DFT results

AgAlO2 (silver aluminium oxide) [No. 194], uniaxial strain ∥ [0001]: +1% / GGA-PBEsol / calculated energy band gap: 1.47 eV; vs experiment: AgAlO2 (Pna21): optical gap = 2.8 eV (give or take 0.1, at an unstated temperature, by diffuse reflectance, on a powder)
Ti3Ta2NbC6 [P-3m1] / LDA / calculated energy band gap: 0.00 eV
BaCu2Ga2 [No. 139] / LDA (remark: doubtful: it includes the strain energy of another functional's geometry) / E_f: -0.18 eV atom⁻¹
NbZn2Mg [No. 123] / r²SCAN / electrical resistivity at 300 K: 15.2 uOhm cm
ScAl2N3 [No. 71] / GGA-PBEsol / density ρ: 4.183 g cm⁻³ / mean NN distance: 2.043 Å / a: 2.953 Å / lattice parameter b: 4.281 Å / c-axis lattice parameter: 8.852 Å / average Al-site bond length (6 nearest neighbors): 2.081 Å
In2CoNiSb2 [No. 160] / HSE06 / calculated energy band gap: 0.00 eV
Mg4ZnS3Se2 [No. 8] / GGA-PBEsol / volume per atom: 23.2 Å^3/atom
Hf2GaP [No. 194] / LAK / mean density of states in a window of roughly ±0.2 eV centred on EF: 0.339 states/eV per atom
Ba2SiS2Se2 [P21/m] / r²SCAN / a: 6.928 Å / lattice parameter b: 6.849 Å / c-axis lattice parameter: 9.051 Å / density ρ: 4.282 g cm⁻³ / mean NN distance: 2.475 Å / cell angle beta (conventional cell): 108.6 degrees
ScCd2 [No. 191] / HSE12s / θD^el: 278.7 K
CsRb3As4H4 [P1] / TASK / direction-averaged hole mass mh (harmonic mean): 0.819 m₀
Hg2Te2Se3S [No. 8], +1.5% (001) biaxial strain, out-of-plane dimension fixed / CAM-B3LYP+SOC / calculated energy band gap: 3.44 eV
moganite (silicon(IV) oxide) / TM / calculated minimum direct energy gap: 5.976 eV; vs experiment: SiO2 (P42/mnm): optical gap = 8.75 eV (single crystal, 290 K, optical absorption threshold)
Cd2MgS2Te [No. 156] / PET-OMat-S (machine-learned potential) / volume per atom: 28.4 Å^3/atom
tau-manganese aluminum, -2.4% (110) biaxial strain, out-of-plane dimension fixed / GGA-PBEsol / net spin moment: 1.09 μB per atom
La3Y3Bi3Te2Se [No. 8] / HISS / calculated energy band gap: 0.00 eV
InAlN2 [P3m1], +0.8% uniaxial strain along [1-100] / GGA-PBEsol / volume per atom: 13.0 Å^3/atom
Au2Sn3In [No. 187] / GGA-PBEsol (remark: without LO-TO splitting) / ω_max(Γ): 141 cm^-1
MgCdInBi [No. 47] / mBEEF / volume per atom: 24.9 Å^3/atom
Mn4BC [No. 97] / SevenNet-l3i5 (machine-learned potential) / lowest zone-center optical phonon frequency (negative if imaginary): -406.0 cm^-1
Ca2LaTaSe6 [No. 148] / r²SCAN / volume per atom: 28.8 Å^3/atom
Cd3ZnSe3Te [Cm], +1.5% uniaxial strain along [100], other dimensions held / HSE06 / calculated energy band gap: 1.25 eV
PtPdSi [No. 216] / LDA / mean density of states in a window of roughly ±0.2 eV centred on EF: 0.461 states/eV per atom / Fermi velocity averaged over the Fermi surface: 6.295 10⁵ m/s
B20 ruthenium monosilicide, uniaxial strain ∥ [001]: +3% / GGA-PBEsol (remark: without LO-TO splitting) / ω_max(Γ): 446 cm^-1
CaZnGe [No. 216] / HSE12 / Poisson's ratio (Hill): 0.274 / vL (polycrystal): 4.496 km s⁻¹ / transverse elastic wave velocity in the polycrystal: 2.508 km s⁻¹ / θD^el: 296.9 K
VRh [P2/m], +1% biaxial strain in the (001) plane / GGA-PBEsol / mean density of states in a window of roughly ±0.2 eV centred on EF: 0.757 states/eV per atom / strain-induced change in total energy: 3.854 meV atom⁻¹ / mean biaxial stress (tension positive): 4.448 GPa
Ca2Zn2SiGe [No. 12] / r²SCAN / average distance between Si and its 3 nearest neighbours: 2.417 Å / average distance between Ge and its 3 nearest neighbours: 2.460 Å
In3Ga2As5 [No. 160], under biaxial strain of -1.5% in the (0001) plane / HSE06 / calculated energy band gap: 0.46 eV
BaIn2P2 [R-3m] / GGA-PBEsol / volume per atom: 27.3 Å^3/atom; vs experiment: BaIn2P2 (P21/m): volume = 26.92 Å³/atom (90 K, diffraction)
HfS2 (hafnium(IV) sulfide) [No. 166] / HSE06+D3 / a: 3.618 Å / c-axis lattice parameter: 18.41 Å / density ρ: 5.791 g cm⁻³ / mean NN distance: 2.533 Å / shortest S nearest-neighbour distance: 2.533 Å / first-shell S bond distance (max.): 2.533 Å; vs experiment: HfS2 (P-3m1): density = 6.03 g/cm³
Hf2Ti3NbN6 [No. 187] / PET-OMAD-S (machine-learned potential) / G_VRH: 143.1 GPa / isotropic Young's modulus in the Voigt–Reuss–Hill (VRH) scheme: 362.0 GPa / elastic constant C11: 467.3 GPa / elastic constant C12: 157.9 GPa / elastic constant C13: 137.3 GPa / elastic constant C33: 512.5 GPa
BaZn2O3 [No. 71] / DD-r2SCANH / calculated energy band gap: 4.07 eV